Formula; Symmetry; Method; Remark; Result; measured
Ni3Rh4Ge; I4/mmm; r2SCAN meta-GGA; -; "site moments (Rh) 0.69 μB; site moments (Ge) -0.04 μB"; -
orthorhombic potassium pentazolate (KN5); Pnma; r2SCAN shifted to the HSE06 gap; -; "refractive index at 589 nm (along a) 1.50; refractive index at 589 nm (along b) 1.68; refractive index at 589 nm (along c) 1.62"; -
monoclinic Zn2HgK2Se4; C2/m; r2SCAN+rVV10; -; "energy above hull 31 meV/atom; cohesive energy 2.77 eV/atom; density 5.18 g/cm³; formation energy with spin-orbit coupling -0.905 eV/atom"; -
monoclinic K3TbP2O8; P2_1/m; HSE06 hybrid DFT; 4f levels left out; calculated band gap 6.98 eV; -
orthorhombic Fe14CrGe; Cmmm; r2SCAN meta-GGA; -; "quadrupole coupling size (Ge) 5.92 MHz; highest NQR line (Ge) 0.970 MHz"; -
rhombohedral La8AsTe4S3; R-3m; r2SCAN+rVV10; -; "interband ε2 (3 eV) 5.0; interband ε2 (5 eV) 7.7"; -
LaAg4Ga2; Cmmm; r2SCAN meta-GGA; -; "interband ε2 (0.5 eV) 89; interband ε2 (0.75 eV) 48; interband ε2 (1 eV) 26; interband ε2 (1.25 eV) 20; interband ε2 (1.5 eV) 19; interband ε2 (2 eV) 16"; -
monoclinic InCrB2F8; C2/m; r2SCAN+U; -; "field gradient Vzz (In) -19.7 ×10²¹ V/m²; field gradient's asymmetry (In) 0.20; quadrupole coupling size (In) 367 MHz; highest NQR line (In) 61.0 MHz; field gradient Vzz (Cr) 13.6 ×10²¹ V/m²; field gradient's asymmetry (Cr) 0.07"; -
monoclinic Rh4Ce4Si3; C2/c; r2SCAN meta-GGA; -; volume 19.8 Å³/atom; -
rhombohedral BeCs4Sb2; R-3m; r2SCAN+rVV10; -; "mean Bader charge (Cs) 0.70 e; mean Bader charge (Be) 1.35 e; mean Bader charge (Sb) -2.08 e"; -
HfZrO; P21/c; r2SCAN meta-GGA; -; volume 15.6 Å³/atom; -
triclinic ScCsH2As2O8; P-1; r2SCAN meta-GGA; -; "electron mass (at 14° from [1−1−1]) 0.54 m_e; electron mass (at 14° from [1−11]) 0.58 m_e; electron mass (at 15° from [110]) 0.63 m_e"; -
rhombohedral GaPd6Ba2As; R-3m; r2SCAN meta-GGA; -; "nearest neighbours (Pd–As) 2.45 Å; nearest neighbours (Pd–Ga) 2.50 Å; nearest neighbours (Ba–Pd) 3.29 Å"; -
KLiPu2O4; Cmcm; HSE06 hybrid DFT; -; calculated least direct gap 2.27 eV; -
Sb4S5Cl2; Pnma; r2SCAN+rVV10; -; volume 25.9 Å³/atom; volume 25.54 Å³/atom (diffraction)
monoclinic titanium(IV) pyrophosphate (TiP2O7); P2_1/c; r2SCAN + SOC; -; "valence spin splitting 0.00 meV; valence spin splitting coefficient α 0.00 eV Å; conduction spin splitting 0.00 meV; conduction spin splitting coefficient α 0.00 eV Å"; -
Ag2CdSnTe2Se2; Fmm2; HSE06 + SOC; -; "hole mass in the heaviest direction 2.1 m_e; hole density of states mass 0.35 m_e; effective density of valence states at 300 K 5.2e+18 per cm³"; -
monoclinic CoHf3Si3; C2/m; r2SCAN meta-GGA; -; largest spin moment within a sphere 0.80 μB; -
orthorhombic Sn3In2Mg2; Cmmm; r2SCAN meta-GGA; -; volume 25.1 Å³/atom; -
hexagonal FeTi6Te2; P-62m; r2SCAN meta-GGA; -; states at the Fermi level 0.74 per eV per atom; -
orthorhombic Mo14VNb; Cmmm; r2SCAN meta-GGA; -; "nearest neighbours (Mo–Mo) 2.71 Å; nearest neighbours (Nb–Mo) 2.73 Å; nearest neighbours (V–Mo) 2.73 Å"; -
orthorhombic InAgHf4; Cmmm; r2SCAN meta-GGA; -; "reflectance (450 nm) 51 %; reflectance (550 nm) 51 %; reflectance (633 nm) 55 %; reflectance (650 nm) 55 %"; -
monoclinic In2Sr2O5; C2/m; r2SCAN shifted to the HSE06 gap; -; "refractive index at long wavelengths 1.94; electronic permittivity 3.75; refractive index at 589 nm 1.98; birefringence at long wavelengths 0.028; birefringence at 589 nm 0.033; Abbe number 25"; -
monoclinic manganese pyrovanadate (Mn2V2O7); P2_1/c; r2SCAN+U shifted to the HSE06 gap; -; "refractive index at 589 nm (at 17° from c) 2.39; refractive index at 589 nm (along b) 2.40; refractive index at 589 nm (at 24° from a) 2.52"; -